Calculated properties

When Eu3MgSi2O8 (P21/c) is calculated with r²SCAN, the atomic volume is 14.4 Å3/atom.

We ran r²SCAN on MgRh6B4 (P-6m2) and found that its atomic volume is 11.2 Å3/atom.

When NO3Br (P21) is calculated with r²SCAN+rVV10, the atomic volume is 16.6 Å3/atom.

When SrPdC3 (P6/mmm) is calculated with r²SCAN, the atomic volume is 15.0 Å3/atom.

We ran r²SCAN on CaIn2S4 (I-4) and found that its atomic volume is 26.8 Å3/atom. Experiment gives CaIn2S4 (Fd-3m) a volume of 22.33 Å³/atom (diffraction).

When NaCuSe (P63/mmc) is calculated with HSE06, the atomic volume is 20.3 Å3/atom. Experiment gives NaCuSe (P4/nmm) a volume of 19.11 Å³/atom (diffraction).

When NaAlSiSe4 (I222) is calculated with r²SCAN+rVV10, the atomic volume is 25.9 Å3/atom.

When ordered In0.5Ga0.5Se (Cm) is calculated with rev-vdW-DF2, the atomic volume is 25.2 Å3/atom.

We ran r²SCAN on AuCdPb (F-43m) and found that its atomic volume is 25.2 Å3/atom.

We ran r²SCAN+rVV10 on MgMn2Sb2 (P-3m1) and found that its atomic volume is 23.8 Å3/atom.

We ran r²SCAN+rVV10 on HfSiTe (P4/nmm) and found that its atomic volume is 22.1 Å3/atom. Experiment gives it a volume of 21.84 Å³/atom (diffraction).

When Ga4Al2O9 (C2/m) is calculated with r²SCAN, the atomic volume is 10.1 Å3/atom.

When LiMgGa (Pnma) is calculated with PBEsol, the atomic volume is 17.3 Å3/atom.

When Cs2RbCuS2 (P42/mnm) is calculated with r²SCAN+rVV10, the atomic volume is 38.3 Å3/atom.

When As2O3Te2Cl8 (I-4) is calculated with r²SCAN+rVV10, the atomic volume is 26.2 Å3/atom.

We ran r²SCAN on Ba3TiS4F2 (P-1) and found that its atomic volume is 27.1 Å3/atom.

When K2MgRuH6 (Fm-3m) is calculated with rev-vdW-DF2, the atomic volume is 11.3 Å3/atom.

We ran r²SCAN on AcInSe2 (R-3m) and found that its atomic volume is 34.2 Å3/atom.

We ran r²SCAN+rVV10 on BaAuH (P4/nmm) and found that its atomic volume is 23.7 Å3/atom.

We ran r²SCAN on BaMg2Si2 (I4/mmm) and found that its atomic volume is 23.9 Å3/atom. In the lab, BaMg2Si2 (I4/mmm) shows a volume of 23.98 Å³/atom (diffraction).

We ran HSE06+D3 on rock-salt AgBr and found that its atomic volume is 23.2 Å3/atom. In experiments on it, the volume is 24.07 Å³/atom (diffraction).

When HfBeSi (P63/mmc) is calculated with r²SCAN+rVV10, the atomic volume is 13.9 Å3/atom.

When ordered KGa0.75Al0.25SiO4 (I-4) is calculated with PBEsol, the atomic volume is 15.2 Å3/atom.

When CsYP2O7 (P21/c) is calculated with r²SCAN, the atomic volume is 16.9 Å3/atom.

We ran PBEsol on TlThTe (P4/nmm) and found that its atomic volume is 28.8 Å3/atom.

We ran r²SCAN+U on K2LiCoF6 (P-3m1) and found that its atomic volume is 13.3 Å3/atom.

We ran r²SCAN on CaZn(SeCN)4 (P1) and found that its atomic volume is 24.4 Å3/atom.

We ran r²SCAN on K4ZrTe3Se (Pnma) and found that its atomic volume is 40.5 Å3/atom.

We ran r²SCAN on Na3BiO4 (P2/c) and found that its atomic volume is 13.0 Å3/atom. As measured, it has a volume of 13.08 Å³/atom (diffraction).

When Rb2Na5CaH4 (P4/mmm) is calculated with r²SCAN, the atomic volume is 28.6 Å3/atom.

When UV2O8 (C2/m) is calculated with r²SCAN+rVV10, the atomic volume is 12.7 Å3/atom. Experiment gives UV2O8 (Pnma) a volume of 15.90 Å³/atom (diffraction).

When Rh3In2S2 (R-3m) is calculated with r²SCAN, the atomic volume is 17.8 Å3/atom.